Simulation summary

PBE predicts that Cu3ZnO4 [Pm-3m] has a calculated band gap of 0.00 eV.
PBEsol predicts that rhombohedral Al<sub>3</sub>InO<sub>8</sub>Zn<sub>2</sub> [R-3m, No. 166] has a hole mass (harmonic mean over directions) of 1.766 m_e, a shear modulus (Hill average) of 90.82 GPa, a Young's modulus (Hill average) of 233.5 GPa, an elastic constant C11 of 308.9 GPa and an elastic constant C12 of 112.0 GPa.
PBEsol predicts that orthorhombic CaF<sub>4</sub>Mg [Cmmm, No. 65] (uniaxial ε_[100] = +3.6%, ε<sub>⊥</sub> = 0) has an energy relative to the unstrained cell of 8.431 meV/atom and a uniaxial stress, positive in tension of 5.562 GPa.
PBE+D3(BJ) gives monoclinic Ga<sub>5</sub>In<sub>3</sub>Se<sub>7</sub>Te [Cm, No. 8] (under biaxial strain of +1.6% in the (100) plane) a longest distance from Te to its first shell of neighbours of 2.808 Å and a strain normal to the (100) plane of -1.003 %.
PBE gives orthorhombic NbO<sub>10</sub>Ta<sub>3</sub> [Pmm2, No. 25] (+1.5% [001] uniaxial strain) a calculated smallest direct gap of 2.520 eV.
r2SCAN gives hexagonal ClGa<sub>2</sub>P [P-6m2, No. 187] a hole mass (harmonic mean over directions) of 1.012 m_e.
PET-OMAD-S (machine-learned potential) gives orthorhombic C<sub>4</sub>NbTa<sub>2</sub>V [Pmm2, No. 25] (-0.75% [100] uniaxial strain) an energy relative to the unstrained cell of 0.685 meV/atom and a uniaxial stress, positive in tension of -2.831 GPa.
rev-vdW-DF2 gives GeSb2SeTe3 [R3m] (-0.75% uniaxial strain along [11-20]) a volume of 29.7 Å³/atom.
LAK gives wurtzite boron phosphide a volume of 11.8 Å³/atom. As measured, BP (F-43m) has a volume of 11.68 Å³/atom (diffraction).
r2SCAN predicts that monoclinic MoO<sub>6</sub>W [P2<sub>1</sub>, No. 4] has a volume of 13.7 Å³/atom.
LDA gives trigonal Al<sub>3</sub>As<sub>2</sub>In<sub>3</sub>N<sub>4</sub> [P3m1, No. 156] (remark: doubtful: it includes the strain energy of another functional's geometry) a formation energy of -0.38 eV/atom.
PBE predicts that PbAs2S4 [Pnma] (at 6 GPa) has a volume of 20.2 Å³/atom. In the lab, PbAs2S4 (Pnma) at ambient pressure shows a volume of 23.16 Å³/atom (diffraction).
r2SCAN gives monoclinic CdO<sub>6</sub>Si<sub>2</sub>Sn [C2/c, No. 15] (under biaxial strain of -1.2% in the (001) plane) a longest distance from Cd to its first shell of neighbours of 2.392 Å and a strain normal to the (001) plane of 0.670 %.
SevenNet-l3i5 (machine-learned potential) predicts that orthorhombic CaHf<sub>2</sub>O<sub>6</sub>Sr [Amm2, No. 38] has a bulk modulus of 146 GPa.
PBEsol gives SiGe [R3m] a lattice constant a of 7.836 Å, a lattice constant c of 9.603 Å, a density of 3.930 g/cm³, a mean distance to the nearest neighbour of 2.382 Å, a shortest distance from Si to its first shell of neighbours of 2.366 Å and a longest distance from Si to its first shell of neighbours of 2.399 Å.
PBEsol gives hexagonal Nb<sub>5</sub>P<sub>6</sub>Ta [P-6, No. 174] a formation energy of -0.50 eV/atom.
HSE06 predicts that AlCu2InO4 [P-3m1] (-2.4% biaxial strain in the (0001) plane, other dimensions held) has a calculated smallest direct gap of 3.474 eV.
PBEsol gives monoclinic ZrTiO<sub>4</sub> (zirconium titanate) [Cm, No. 8] (under biaxial strain of +3% in the (001) plane) a hole mass (harmonic mean over directions) of 1.491 m_e, an energy relative to the unstrained cell of 15.62 meV/atom and a mean in-plane stress, positive in tension of 6.366 GPa.
PBEsol predicts that Zr3CN [R3c] (+3% biaxial strain in the (0001) plane) (remark: doubtful) has an energy relative to the unstrained cell of 30.50 meV/atom.
optB86b-vdW gives cubic N<sub>2</sub>NbZr [Fd-3m, No. 227] a density of states within about 0.4 eV of the Fermi level of 0.364 states/eV per atom.
PBEsol gives monoclinic NbO<sub>4</sub>Si [P2, No. 3] a volume of 17.8 Å³/atom.
PET-OMat-S (machine-learned potential) predicts that cubic CLiNi<sub>3</sub> [Pm-3m, No. 221] has a volume of 10.5 Å³/atom.
PBEsol gives Mn3NiC [P4/mmm] (remark: doubtful) a volume of 10.5 Å³/atom.
PBE0@PBE predicts that cubic HfO<sub>6</sub>SnSr<sub>2</sub> [Fm-3m, No. 225] (at 4 GPa) has a calculated smallest direct gap of 6.493 eV.
PBE predicts that cubic NaH (sodium hydride) [Fm-3m, No. 225] has a density of 1.415 g/cm³, a mean distance to the nearest neighbour of 2.415 Å, a lattice constant a of 4.830 Å and a mean distance from the Na site to its 6 nearest neighbours of 2.415 Å. Experiment gives it a density of 1.4 g/cm³ (rock-salt) and a = 4.88 Å (rock salt, X-ray diffraction).
rVV10 predicts that orthorhombic PdSSe [Pca2<sub>1</sub>, No. 29] (+1.5% (001) biaxial strain, out-of-plane dimension fixed) has an energy relative to the unstrained cell of 3.790 meV/atom and a mean in-plane stress, positive in tension of 1.828 GPa.
rev-vdW-DF2 gives rhombohedral SSb<sub>2</sub>Te<sub>2</sub> [R3m, No. 160] an elastic constant C33 of 56.71 GPa, an elastic constant C44 of 38.47 GPa and a Poisson's ratio (Hill average) of 0.253.
GW (G0W0@PBE) predicts that cubic RbCdF<sub>3</sub> (rubidium cadmium fluoride) [Pm-3m, No. 221] (under biaxial strain of -2.25% in the (110) plane) has a calculated band gap of 5.96 eV.
LDA gives hexagonal Cl<sub>2</sub>NbP<sub>2</sub>Sb [P-6m2, No. 187] a density of states within about 0.2 eV of the Fermi level of 0.519 states/eV per atom.
PBE predicts that Ba2HfPbO6 [P4/mmm] (+3% biaxial strain in the (001) plane) has a volume of 16.2 Å³/atom.
PBEsol predicts that rhombohedral BiMn<sub>2</sub>O<sub>6</sub>Sb [R3, No. 146] (under biaxial strain of +1.5% in the (0001) plane) has a largest spin moment on one atom of 3.663 μB and a mean in-plane stress, positive in tension of 4.083 GPa.
MACE-MPA-0 (machine-learned potential) predicts that trigonal Cu<sub>2</sub>GaO<sub>4</sub>Sc [P-31m, No. 162] has a bulk modulus of 132 GPa.